We ran PET-OMAD-S (machine-learned potential) on Sn$_3$Pt$_3$ScLu$_2$Li$_3$ [Imm2] and found that its average volume per atom is 17.5 Å3/atom.
We ran HISS on LaMg$_4$Si$_3$ [P4/mmm] and found that its average volume per atom is 21.2 Å3/atom.
When RbAsS2 [No. 9] is calculated with optPBE-vdW, the average volume per atom is 32.2 Å3/atom.
When RaNa$_4$P$_2$ [R-3m] is calculated with r2SCAN, the average volume per atom is 26.3 Å3/atom.
We ran mBEEF on AlGaN$_2$ [R-3m] (3 GPa) and found that its average volume per atom is 8.6 Å3/atom.
We ran PET-OMAD-S (machine-learned potential) on Zr$_3$NbC$_2$N$_2$ [Cmmm] and found that its average volume per atom is 11.8 Å3/atom.
When Ni$_2$Pt$_2$Co [I4mm] is calculated with EAM (force field), the average volume per atom is 12.3 Å3/atom.
When ZrSi$_2$O$_6$ [C2/m] is calculated with r2SCAN, the average volume per atom is 9.8 Å3/atom.
When Be6S5O [P31m] is calculated with PET-MAD-S 1.6 (machine-learned potential), the average volume per atom is 13.0 Å3/atom.
When TiAg$_3$F$_7$ [R3m] (-1% axial strain in the [11-20] direction) is calculated with PET-MAD-S 1.6 (machine-learned potential), the average volume per atom is 13.1 Å3/atom.
In the lab, unstrained MnSi (P213) shows a volume of 11.84 Å³/atom (diffraction). When B20 MnSi [P213] (+1.5% biaxial strain in the (001) plane) is calculated with r2SCAN, the average volume per atom is 12.1 Å3/atom.
When Ru$_6$Ge$_2$Si [P-6] is calculated with HSEsol, the average volume per atom is 13.5 Å3/atom.
We ran r2SCAN on Ir$_4$P$_4$Te$_3$S [R3] (under biaxial strain of -1.5% in the (0001) plane) and found that its average volume per atom is 17.5 Å3/atom.
We ran PET-OMAD-S (machine-learned potential) on GaScN$_2$ [Cm] (+1% axial strain in the [010] direction) and found that its average volume per atom is 12.4 Å3/atom.
We ran MACE-MPA-0 (machine-learned potential) on IrGe$_2$ [Fm-3m] and found that its average volume per atom is 17.5 Å3/atom.
We ran AM05 on NiHfSi$_4$ [C2/m] and found that its average volume per atom is 15.1 Å3/atom.
When AgBS2 [I-42d] is calculated with PET-OMat-S+D3(BJ) (machine-learned potential), the average volume per atom is 15.7 Å3/atom.
In the lab, Li2ZnGeS4 (Pc) shows a volume of 19.84 Å³/atom (296 K, diffraction). When Li2ZnGeS4 [I-42m] is calculated with vdW-DF-cx, the average volume per atom is 20.1 Å3/atom.
We ran r2SCAN+SOC on Pd$_2$ScZn$_2$ [C2/m] and found that its average volume per atom is 15.8 Å3/atom.
We ran MACE-MPA-0 (machine-learned potential) on NaZnP [P63/mmc] and found that its average volume per atom is 20.6 Å3/atom.
We ran HSE12 on PdCoNbSi$_2$ [I-4m2] (remark: doubtful) and found that its average volume per atom is 14.1 Å3/atom.
We ran MACE-MPA-0 (machine-learned potential) on Ti$_3$ZrSi$_4$ [Cm] (+1% axial strain in the [100] direction) and found that its average volume per atom is 15.7 Å3/atom.
When Sc5Nb2O12 [C2/m] (-1% biaxial strain in the (100) plane) is calculated with HSE06, the average volume per atom is 11.4 Å3/atom.
We ran r2SCAN on Fe2Co [I4/mmm] (at 4 GPa) and found that its average volume per atom is 11.3 Å3/atom.